DFT results

When orthorhombic CaPdO<sub>3</sub> [Cmcm, no. 63] is calculated with DD-r2SCANH, the calculated band gap is 2.03 eV.
We ran r2SCAN on triclinic W<sub>2</sub>NbMo [P-1, no. 2] and found that its volume is 16.3 Å³ per atom.
When rhombohedral Ga<sub>4</sub>PAsSb<sub>2</sub> [R3m, no. 160] is calculated with PBEsol, the volume is 24.9 Å³ per atom.
We ran PET-OMat-S (machine-learned potential) on Hg2Cd2S3Se [P3m1] and found that its shear modulus (Hill average) is 15.75 GPa, its Young's modulus (Hill average) is 42.68 GPa, its elastic constant C11 is 70.61 GPa, its elastic constant C12 is 41.00 GPa, its elastic constant C13 is 34.33 GPa and its elastic constant C33 is 80.37 GPa.
When rhombohedral CdSe [R-3m, no. 166] is calculated with HSE06, the calculated band gap is 1.07 eV. In the lab, CdSe (phase not stated) shows a band gap of 1.8 eV (bulk value).
When orthorhombic Sc<sub>2</sub>Co<sub>4</sub>BCSi<sub>2</sub> [Amm2, no. 38] is calculated with WC, the density of states within about 0.4 eV of the Fermi level is 0.500 states/eV per atom.
We ran PBEsol on orthorhombic MgZn<sub>2</sub>Se<sub>3</sub> [Cmc2<sub>1</sub>, no. 36] (lattice parameters set to MgZn<sub>2</sub>S<sub>3</sub> values) (remark: without LO-TO splitting) and found that its highest zone-center phonon frequency is 358 cm⁻¹.
When orthorhombic Cs<sub>2</sub>Y<sub>2</sub>MgCdSe<sub>6</sub> [Amm2, no. 38] is calculated with r2SCAN0, the calculated smallest direct gap is 4.412 eV.
When monoclinic HgSb<sub>2</sub>S<sub>4</sub> [C2/m, no. 12] is calculated with BEEF-vdW, the formation energy is -0.27 eV per atom.
We ran LDA on Ta3VCr8 [P-4m2] and found that its density of states within about 0.4 eV of the Fermi level is 1.150 states/eV per atom.
When monoclinic LuSbO<sub>4</sub> [P2/c, no. 13] is calculated with HSE06, the mean electron effective mass is 0.39 electron masses.
We ran PET-OMAD-S (machine-learned potential) on TaWGeSi3 [P4mm] and found that its bulk modulus is 188 GPa.
We ran DD-RSH-CAM on BN [F-43m] (+1% biaxial strain in the (111) plane, other dimensions held) and found that its calculated smallest direct gap is 11.59 eV. Experiment gives BN (hexagonal (layered), P63/mmc) a smallest direct gap of 6.42 eV (film, 300 K, photocurrent excitation spectroscopy).
We ran PBEsol on rhombohedral Ba<sub>3</sub>Zn<sub>3</sub>AsP<sub>2</sub>H<sub>3</sub> [R3, no. 146] and found that its volume is 19.0 Å³ per atom.
When trigonal SrLaAg<sub>2</sub>Sb<sub>2</sub> [P-3m1, no. 164] (lattice parameters set to SrLaPd<sub>2</sub>Sb<sub>2</sub> values) is calculated with r2SCAN, the density of states within about 0.2 eV of the Fermi level is 0.341 states/eV per atom.
When Pb2BO3Br [P321] is calculated with optB88-vdW, the mean electron effective mass is 1.02 electron masses.